Calculations on CsInI2 [P-3m1] with PBE yield a formation enthalpy of -1.10 eV per atom.
Calculations on indium gallium aluminum phosphide (In<sub>3</sub>GaAlP<sub>5</sub>) [R3m, no. 160] with PBEsol yield a formation enthalpy of -0.29 eV per atom.
With HSE06@PBE, we obtain for the (11-20) surface of Mg3HgSTe3 [P3m1] (4.5 Å film) a computed minimum direct band gap of 3.151 eV.
Calculations on titanium aluminum oxide (TiAl<sub>3</sub>O<sub>6</sub>) [R3, no. 146] with r2SCAN+D3(BJ) (remark: doubtful) yield a density of states within about 0.4 eV of the Fermi energy of 0.267 states/eV per atom and a spin polarization around the Fermi energy of 99.98 %.
Calculations on an atomically thin sheet of Sn<sub>3</sub>S<sub>2</sub>Se<sub>4</sub> [C2/m, no. 12] (1 layer) with HSE06@PBE yield a computed minimum direct band gap of 1.432 eV.
Calculations on the (100) facet of In<sub>2</sub>SeS [Pmn2<sub>1</sub>, no. 31] (6.1 Å film) with HSE06@PBE yield a valence band maximum below the vacuum level of 5.92 eV.
Calculations on the (10-10) facet of lithium aluminum gallium oxide (Li<sub>3</sub>Al<sub>2</sub>GaO<sub>6</sub>) [P31m, no. 157] (13.9 Å film) with r2SCAN yield an E<sub>vac</sub> − E<sub>CBM</sub> of 3.81 eV.
With r2SCAN, we obtain for the (11-20) facet of lithium niobium bismuth oxide (Li<sub>2</sub>NbBiO<sub>6</sub>) [R-3, no. 148] (10.5 Å film) a computed bandgap energy of 1.06 eV.
Measurements on HfN (Fm-3m) find a volume of 11.53 Å³/atom (diffraction). With r2SCAN, we obtain for HfN [P63/mmc] a volume of 11.6 Å^3/atom.
Experimentally, In (I4/mmm) has a mean surface energy of 0.674 J/m² (high temperature, near melting point). With PBEsol, we obtain for the (001) facet of body-centered tetragonal indium metal (9.1 Å film) (remark: doubtful: it includes the strain energy of another functional's geometry) a surface formation energy of 0.56 J/m2.
Calculations on magnesium lead oxide (Mg<sub>3</sub>PbO<sub>4</sub>) [I4mm, no. 107] with PBE+D3(BJ) yield a formation enthalpy of -2.00 eV per atom.
With PBE+D3(BJ), we obtain for an As<sub>Te</sub> center in tetradymite-type Bi<sub>2</sub>Se<sub>2</sub>Te (14.3% As) a lattice parameter along the a axis of 4.202 angstrom, a unit cell dimension c of 28.80 angstrom, a mean dopant–neighbour distance over the 6 closest atoms of 3.038 angstrom and a relative change in volume per atom of -1.367 %.
Calculations on La<sub>4</sub>Au<sub>2</sub>CuAgAl<sub>12</sub> [I4mm, no. 107] with vdW-DF-cx yield a volume of 20.5 Å^3/atom.
Calculations on the (10-10) facet of Ta-W compound TaW<sub>2</sub> [P-3m1, no. 164] (7.9 Å film) with PBEsol yield a density of states within about 0.2 eV of the Fermi energy of 0.994 states/eV per atom.
With SCAN, we obtain for MgCdZnO3 [C2/m] (remark: doubtful: it includes the strain energy of another functional's geometry) a formation enthalpy of -1.89 eV per atom.
With r2SCAN, we obtain for a sheet of CeLaTe6 [Amm2] (1 layer) (remark: doubtful: it includes the strain energy of another functional's geometry) a formation enthalpy of -1.18 eV per atom.